CoPdSi in P-62m, spins alternating (0001) planes / PBEsol / volume: 12.2 Å^3/atom
CuIn2GeO6 in P-6m2, hexagonal, under biaxial strain of +2.4% in the (0001) plane / r2SCAN / volume: 11.9 Å^3/atom
L10 CoPd, NM calculation / r2SCAN / volume: 12.6 Å^3/atom
NbMoN2 in P-3m1, trigonal, under biaxial strain of -1% in the (0001) plane / AM05 / volume: 10.0 Å^3/atom
Zn5S3Se2 in Cm, +1% uniaxial strain along [001] / Stillinger-Weber (force field) / volume: 21.2 Å^3/atom
MnFePt6 in P4/mmm, +0.5% uniaxial strain along [110] / r2SCAN / volume: 14.9 Å^3/atom
Y2Sc2AlN5 in R3m / SevenNet-l3i5 (machine-learned potential) / volume: 12.2 Å^3/atom
Hf2Zr3C5 in R-3m, -0.5% uniaxial strain along [1-100] / PBEsol / volume: 12.5 Å^3/atom
Cu2SiO4 in Fd-3m / PBEsol / volume: 9.5 Å^3/atom
Nb2VN3 in C2/m, monoclinic / r2SCAN / volume: 10.1 Å^3/atom
CaCdCl4 in C2/m, monoclinic / PET-OMat-S+D3(BJ) (machine-learned potential) / volume: 26.3 Å^3/atom
InGaSb2 in P3m1, trigonal, under biaxial strain of +1% in the (0001) plane / PET-OMat-S+D3(BJ) (machine-learned potential) / volume: 32.4 Å^3/atom
MoCrO6 in Amm2, +1.2% biaxial strain in the (001) plane / PBEsol / volume: 13.9 Å^3/atom
Ba3In2O5F2 in I4/mmm, tetragonal / SevenNet-0 (machine-learned potential) / volume: 17.5 Å^3/atom
Co3Bi2S2 in C2/m, monoclinic / WC / volume: 17.5 Å^3/atom
K4ZnP2 in R-3m, rhombohedral, under biaxial strain of -0.5% in the (0001) plane / SevenNet-l3i5 (machine-learned potential) / volume: 34.7 Å^3/atom; vs measured: unstrained K4ZnP2 (R-3m): volume 34.53 Å³/atom (diffraction)
ScYAl2O6 in R32, at 4.5 GPa / PBEsol / volume: 9.5 Å^3/atom
Heusler Ni2MnSi / PBE / volume: 11.6 Å^3/atom
PbTiO3 in R3m, rhombohedral / r2SCAN / volume: 12.4 Å^3/atom; vs measured: PbTiO3 (P4mm): volume 12.62 Å³/atom (298 K, diffraction)
FeVSi2 in P21, monoclinic / PBEsol / volume: 11.8 Å^3/atom
MgC6 in P6/mmm, hexagonal / PBE / volume: 17.7 Å^3/atom
layered LiCoO2 in R-3m, rhombohedral, uniaxial [0001] strain of +3% / PBEsol / volume: 8.1 Å^3/atom; vs measured: unstrained LiCoO2 (R-3m): volume 8.06 Å³/atom (diffraction)
BaSnNb2O6 in P4/mmm, tetragonal / PBEsol / volume: 13.3 Å^3/atom
ZrGe2SiO8 in C2, monoclinic, under biaxial strain of +1.5% in the (001) plane / PBE / volume: 18.2 Å^3/atom